DFT results

DFT (LDA) run on In2AsSb (P3m1), (11-20) surface plane, 4.4 Å thick layer (remark: doubtful: it includes the strain energy of another functional's geometry) finished: surface energy σ = 0.5 J m⁻²
PBE0@PBE run on zinc-blende AlP (F-43m), neutral phosphorus-on-aluminum antisite defect (P(Al)), 54-atom simulation cell finished: calculated gap between the highest occupied and lowest unoccupied levels = 0.865 eV
DFT (LDA) run on HfWCN (P3m1), (11-20) surface plane, 7.4 Å thick layer finished: DOS near E_F (about ±0.2 eV) = 0.541 states/eV per atom
DFT (PBE) run on Ag3AsO4 (P-43n) finished: DOS near E_F (about ±0.4 eV) = 0.090 states/eV per atom
DFT (LDA) run on Sn3C2Ge (I-4m2), neutral carbon-site vacancy (V(C)), 30-atom simulation cell finished: mean outward displacement of first-shell atoms from the defect site = -0.006 angstrom, maximum host-atom displacement = 0.542 angstrom
revTPSS run on Hf4C2N (F222) finished: DOS near E_F (about ±0.4 eV) = 0.389 states/eV per atom
DFT (PBEsol) run on CoFe (Cmmm), (100) surface plane, 4.2 Å thick layer finished: net magnetic moment μ = 2.3 μB per atom
DFT (PBE) run on ferroelectric orthorhombic HfO2, substitutional phosphorus on the oxygen site (P(O)) (3-fold site), 1 out of 16 finished: cell parameter a = 5.350 angstrom, lattice constant b = 5.169 angstrom, cell length c = 5.162 angstrom, average bond length at the dopant site (3 nearest neighbors) = 2.471 angstrom, change in cell volume per atom = 4.010 %
DFT (r2SCAN) run on CuO (P42/mmc) finished: DOS near E_F (about ±0.2 eV) = 0.548 states/eV per atom, average v_F = 2.994 10⁵ m/s
HSE06@PBE run on AlBN2, (11-20) thin film, approx. thickness: 9 Å, orientation: {110} (parent cubic basis), substitution: P for outermost N finished: EA = 3.3 eV
PET-OMat-S+D3(BJ) (machine-learned potential) run on Bi5SbSeTe8 (Cm) finished: B_0 = 39 GPa
DFT (LDA) run on HfTi3N4 (Cmmm) finished: DOS near E_F (about ±0.4 eV) = 0.415 states/eV per atom
DFT (PBE) run on GaAl3AsSb3 (R3m), (11-20) surface plane, 4.3 Å thick layer finished: ionization energy = 5.2 eV
DFT (LDA) run on rock-salt YP, substitutional zirconium on the yttrium site (Zr(Y)), 25% Zr-doped finished: DOS near E_F (about ±0.4 eV) = 0.221 states/eV per atom
DFT (PBEsol) run on wurtzite CdO (P63mc), (11-20) surface, 5.5 Å film finished: ionization energy = 5.8 eV
BLYP run on A15 Nb3Ga finished: DOS near E_F (about ±0.4 eV) = 1.281 states/eV per atom
optB88-vdW run on 2H-GaP, (11-20) surface plane, 7.7 Å thick layer finished: ionization energy = 5.6 eV [expt.: GaP (F-43m): ionisation energy 6 eV (approximate)]
PET-OMat-S (machine-learned potential) run on BaNCSCl (P21/m), (010) surface, 6.9 Å film finished: surface energy σ = 0.3 J m⁻²
r²SCAN+D3(BJ)-ATM run on Si4CGe3 (Cm), (010) surface plane, 5.5 Å thick layer finished: DOS near E_F (about ±0.2 eV) = 0.271 states/eV per atom
DFT (PBEsol) run on TiGeSi (F222), (110) surface plane, 8.5 Å thick layer (remark: doubtful: it includes the strain energy of another functional's geometry) finished: surface energy σ = 2.1 J m⁻²
HSEsol run on ZnSnSb2 (I-42d), (110) surface, 6.6 Å film (remark: doubtful: the gap is so narrow that the bands may be crossed or inverted) finished: calculated minimum direct energy gap = 0.679 eV [expt.: bulk ZnSnSb2 (chalcopyrite, I-42d): band gap 0.4 eV (298 K)]
DFT (PBE) run on HfTaC2 (R-3m), (11-20) surface plane, 9.6 Å thick layer finished: WF = 3.4 eV
DFT (PBE) run on W2Mo (Cmmm), (010) surface plane, 9.5 Å thick layer finished: DOS near E_F (about ±0.2 eV) = 1.004 states/eV per atom
DFT (PBE) run on Sn3Ge2Si (P3m1), neutral silicon-site vacancy (V(Si)), 24-atom supercell, referenced to the pure elements (remark: doubtful: it includes the strain energy of another functional's geometry) finished: formation enthalpy = -0.6 eV
hybrid DFT (HSE06) run on RuGe (Pm-3m), (110) surface plane, 8.6 Å thick layer finished: calculated band gap = 0.0 eV [expt.: bulk RuGe (B20 cubic, P213): band gap 0.15 eV (ceramic, electrical resistivity)]
hybrid DFT (HSE06) run on WMoSe2S2 (P-6m2), neutral selenium-on-tungsten antisite defect (Se(W)), 24-atom simulation cell (remark: doubtful) finished: calculated maximum gap around the Fermi energy = 0.623 eV [expt.: WMoSe2S2 (alloy, P63/mmc): optical gap 1.74 eV (nanostructure, UV-Vis absorbance)]
hybrid DFT (HSE06) run on ScSbSe2Te (R3m), isolated sheet, 1L (remark: doubtful) finished: ionization energy = 6.3 eV
PET-OMat-S (machine-learned potential) run on NbWAl6 (Cmmm), neutral Al vacancy (site 2 of 3), 32-atom cell, from the pure elements finished: formation enthalpy = 1.5 eV
DFT (PBE) run on DyBi2O4Cl (P4/mmm) finished: maximum spin magnetic moment on a single atom = 4.825 μB
SevenNet-0+D3(BJ) (machine-learned potential) run on argutite (GeO2), neutral hydrogen interstitial (H(i)), 24-atom host supercell, Ge-rich regime finished: formation enthalpy = 0.6 eV
optB88-vdW run on MoO3 (Pm-3m), substitutional tantalum on the molybdenum site (Ta(Mo)), 1 out of 8 (remark: doubtful: it includes the strain energy of another functional's geometry) finished: substitutional energy = -2.0 eV
MACE-MPA-0 (machine-learned potential) run on Yb4S3O (Pm-3m) finished: θ_D from elastic constants = 247.8 K